With rev-vdW-DF2, we obtain for PbBiTe3 [P21/m] (on the lattice of GeBiTe3) a theoretical Eg of 0.0 eV. With DFT (LDA), we obtain for orthorhombic SnGeSeTe [Pmmm, #47] (remark: doubtful: it includes the strain energy of another functional's geometry) a ΔEf of -0.2 eV/atom. With DFT-PBEsol, we obtain for FeCu12In3 [P4/mmm] (+3% uniaxial strain along [100]) a density of states N(E) averaged over approximately EF ± 0.4 eV of 0.440 states/eV per atom, a spin polarization near EF of -33.07 %, a maximum spin magnetic moment on a single atom of 2.620 μ_B and a uniaxial stress (tension positive) of 1.335 GPa. Calculations on hexagonal Sn2InPd3 [P-6m2, #187] with SOGGA11 yield a ΔEf of -0.5 eV/atom. With DFT-PBEsol, we obtain for tetragonal Al4CoIr5 [P4/mmm, #123] (biaxial ε∥ = +0.5%, (001) plane) a density of states N(E) averaged over approximately EF ± 0.2 eV of 0.535 states/eV per atom, a spin polarization near EF of -58.24 %, a maximum spin magnetic moment on a single atom of 1.958 μ_B, a MAE per atom (> 0 for easy axis) of 0.324 meV per atom, a uniaxial magnetocrystalline anisotropy constant Ku (positive for easy axis) of 3.906 MJ/m³ and an atomic orbital magnetic moment (most magnetic element) of 0.025 μ_B. Calculations on monoclinic Al8PtHgGd2Ge4 [C2/m, #12] with SevenNet-l3i5 (machine-learned potential) yield a G_Hill of 19.27 GPa, a Hill-averaged Young's modulus of 53.59 GPa, a polycrystalline Poisson's ratio ν (Hill average) of 0.391, a polycrystalline longitudinal sound velocity of 4.172 km/s, a transverse acoustic velocity vT in polycrystalline form of 1.766 km/s and a Debye temperature (elastic) of 217.4 K. With PET-OMat-S (machine-learned potential), we obtain for Sc3In3Sb2S4 [P-1] a K0 of 42 GPa. With HSE12s, we obtain for orthorhombic Pd2Nb [Immm, #71] (at a pressure of 6 GPa) an atomic volume of 15 A^3/atom. With DFT-PBEsol, we obtain for monoclinic Al3P2As [C2/m, #12] (ordered, space group Immm) a density of states N(E) averaged over approximately EF ± 0.4 eV of 0.323 states/eV per atom. With LAK, we obtain for ZrTa2SiC4 [P3m1] an atomic volume of 14 A^3/atom. Calculations on Mn4Si7 [P-4c2] with TM (remark: doubtful: the cell isn't fully relaxed) yield an atomic volume of 12 A^3/atom. Experiment gives it a volume of 12.16 Å³/atom (diffraction). Calculations on hexagonal Ru7V [P-6m2, #187] with SevenNet-l3i5 (machine-learned potential) yield an atomic volume of 14 A^3/atom. Calculations on tetragonal Sc3Ba7N2 [I4/mmm, #139] (using the Ba7Bi3N2 cell parameters) with DFT-PBEsol yield a density of states N(E) averaged over approximately EF ± 0.4 eV of 1.751 states/eV per atom. Calculations on Zr2PdNiCu2In2 [P-4m2] with PET-OMat-S (machine-learned potential) yield a c44 of 67.25 GPa, a polycrystalline Poisson's ratio ν (Hill average) of 0.345, a polycrystalline longitudinal sound velocity of 4.596 km/s, a transverse acoustic velocity vT in polycrystalline form of 2.236 km/s and a Debye temperature (elastic) of 292.2 K. Calculations on monoclinic Mo2W2S2Te5Se [Cm, #8] (biaxial ε∥ = +3%, (001) plane) with r2SCAN+D3(BJ) yield a theoretical Eg of 0.5 eV. Calculations on orthorhombic YInTe2 [Cccm, #66] with WC (remark: doubtful: it includes the strain energy of another functional's geometry) yield a ΔEf of -0.8 eV/atom. Calculations on orthorhombic PtAl2 [Cmc2_1, #36] with DFT-PBEsol yield a density of states N(E) averaged over approximately EF ± 0.2 eV of 0.274 states/eV per atom. Calculations on trigonal K2CsCl3 [P-3m1, #164] with GW (G0W0@r2SCAN) yield a theoretical Eg of 8.0 eV. With DFT (r2SCAN), we obtain for rhombohedral HgS (mercury(II) sulfide) [R3m, #160] an atomic volume of 26 A^3/atom. Experimentally, HgS (F-43m) has a volume of 25.05 Å³/atom (diffraction). Calculations on orthorhombic SnHf2GeO8 [Pmmm, #47] with WC (remark: doubtful: it includes the strain energy of another functional's geometry) yield a ΔE vs. Immm order of 13.31 meV per atom. Calculations on tetragonal CuCaSr4 [P4/mmm, #123] with DFT-PBEsol yield an atomic volume of 40 A^3/atom. Calculations on monoclinic SnSe (stannous selenide) [P2_1/m, #11] with r2SCAN+rVV10 yield a theoretical smallest valence-to-conduction band gap at the same k-point of 0.979 eV. Measurements on SnSe (orthorhombic (GeS-type, Pnma)) find a smallest direct gap of 1.07 eV (single crystal, 20 K, photoreflectance). Calculations on orthorhombic V5Ti [Cmmm, #65] with HSE12s (remark: doubtful: it relaxed to a cell whose proportions differ from the given one's by over 8%) yield a theoretical Eg of 0.0 eV. With HSE06+D3(BJ), we obtain for triclinic C5H5NTe3 [P-1, #2] a theoretical smallest valence-to-conduction band gap at the same k-point of 0.788 eV.